Calculated properties

## In₃GaSb₄ (P-43m)
r²SCAN+rVV10 results
remark: doubtful: it includes the strain energy of another functional's geometry
ΔEf: -0.2 eV/atom

## Pb2ZrSnO6 (P4/mmm)
PBE results
remark: doubtful: it includes the strain energy of another functional's geometry
ΔEf: -1.9 eV/atom

## Tm2Ni15Ga2 (R-3m)
PBE results
ΔEf: -0.3 eV/atom

## TbAg₂Ga (Fm-3m)
MACE-MPA-0 (machine-learned potential) results
ΔEf: -0.3 eV/atom

## In₂Al₂PBi₃ (Pmm2)
PBE+D3(BJ) results
remark: doubtful: it includes the strain energy of another functional's geometry
ΔEf: 0.0 eV/atom

## Pb₂MgS₃ (P-3m1)
PBE results
ΔEf: -0.8 eV/atom

## PbCdO₂ (P4/nmm)
MACE-MPA-0 (machine-learned potential) results
remark: doubtful: it includes the strain energy of another functional's geometry
ΔEf: -1.1 eV/atom

## CsSbI4 (Cmmm)
r2SCAN results
ΔEf: -0.9 eV/atom

## In₄PAs₂Sb (P3m1)
LDA results
ΔEf: -0.1 eV/atom

## HfSnS₄ (Imma)
PBE results
ΔEf: -0.9 eV/atom

## AlB2-type scandium diboride
rev-vdW-DF2 results
ΔEf: -0.9 eV/atom
experiment: formation enthalpy -307 kJ/mol (298 K, solute-solvent drop calorimetry)

## InAlSb2 (P3m1)
PW91 results
remark: doubtful: it includes the strain energy of another functional's geometry
ΔEf: -0.1 eV/atom